| Compound | Symmetry | System | experiment | Method | Remark | Result |
|---|---|---|---|---|---|---|
| SrB6 (strontium hexaboride) | Pm-3m, No. 221 | (311) face, 5.0 Å film | - | PBEsol | - | electron affinity χ 3.45 eV |
| MgHg3S2O2 | P3m1 | - | - | PBEsol | doubtful: the cell and its end members may not have kept one structure | E_mix (ref. MgHg3O4 and MgHg3S4, both P3m1) 65.88 meV atom⁻¹ |
| PbSnSTe | R3m, No. 160 | (11-20) face, 8.8 Å film | - | PBE0@PBE | - | calculated E_g^dir 2.197 eV |
| theta-alumina | C2/m, No. 12 | - | band gap 7.4 eV (θ) | rSCAN | - | calculated electronic band gap 5.38 eV |
| InSc2GaAl2N6 | Cm, No. 8 | - | - | HSEsol | doubtful: it includes the strain energy of another functional's geometry | E_mix (ref. InGa3Al2N6 and InSc3Al2N6, both Cm) 25.34 meV atom⁻¹ |
| MgNi2O3 | P-3m1, No. 164 | (10-10) face, 10.3 Å film | - | SevenNet-0 (machine-learned potential) | - | surface energy σ 2.28 J/m^2 |
| Gd3Sc4InO12 | P3m1, No. 156 | - | - | PBE | - | magnetic moment 1.05 μB/atom |
| Sn3Si2Ge5 | R3m | - | - | PET-MAD-S 1.6 (machine-learned potential) | - | stiffness matrix element C44 28.02 GPa; Poisson's ratio (Hill) 0.269; Vickers hardness predicted by an empirical model 4.687 GPa |
| Hf3Ge2 | P4/mbm, No. 127 | - | a = 7.06, c = 3.72 Å (U3Si2 type) | PBEsol | - | lattice parameter a 7.101 Å; length of lattice vector c 3.650 Å; theoretical density 12.29 g/cm^3; mean nearest-neighbour (NN) spacing 2.687 Å; separation of the closest pair of atoms 2.620 Å |
| WS2 | - | neutral S vacancy in a sheet, 36-atom cell | - | LDA | - | valence band maximum below the vacuum level 6.03 eV |
| Sn3Si3Ge10 | Imm2 | - | - | PBE | - | formation energy from the elements 0.06 eV/atom |
| RuCoNi | P3m1 | (11-20) surface, 6.5 Å film | - | PBE | - | work function φ 4.49 eV |
| Cu2WP2Cl2 | - | Ta_W in a sheet, 1 in 4 | - | PW91 | - | total magnetic moment per cell 0.997 μB; largest local magnetic moment (spin contribution) 0.142 μB |
| BiSeI | Pnma | (010) surface, 6.3 Å film | - | MACE-MPA-0 (machine-learned potential) | - | surface energy σ 0.30 J/m^2 |
| BaPbTi2O6 | I4mm, No. 107 | - | - | r2SCAN+rVV10 | - | calculated electronic band gap 2.30 eV |
| InGaAlP3 | P3m1, No. 156 | - | - | PBEsol | - | lattice parameter a 3.956 Å; length of lattice vector c 9.703 Å |
| pyrochlore indium germanate | - | - | In2Ge2O7 (C2/m): volume 12.54 Å³/atom (diffraction) | PBE | - | volume 10.9 Å³ per atom |
| BPS4 (boron thiophosphate) | I-4, No. 82 | (100) face, 7.9 Å film | - | PBE0@PBE | - | valence band maximum below the vacuum level 6.50 eV |
| GeSiC | Imm2, No. 44 | (010) face, 5.1 Å film | - | PBEsol | - | surface energy σ 1.66 J/m^2 |
| Nb2ZrSnO8 | I-42m, No. 121 | - | - | PBEsol | - | density of electronic states g(E) within roughly 0.4 eV on either side of the Fermi level 0.413 states/eV per atom |
| Zr4C3N | R-3m, No. 166 | V_C^0 (site 2 of 2), 32-atom cell | - | LDA | - | density of electronic states g(E) within roughly 0.4 eV on either side of the Fermi level 0.239 states/eV per atom |
| L12 Zr3Al | - | (111) face, 5.1 Å film | - | r²SCAN | - | density of electronic states g(E) within roughly 0.2 eV on either side of the Fermi level 1.939 states/eV per atom |
| wurtzite CdS | P63mc | - | band gap 2.4 eV (bulk) | PBEsol | - | calculated electronic band gap 1.05 eV |
| HfO2 | P42/nmc | (100) surface, 7.2 Å film | bulk HfO2 (amorphous): band gap 5.7 eV (electron energy loss spectroscopy) | HSE06@PBE | - | calculated electronic band gap 5.59 eV |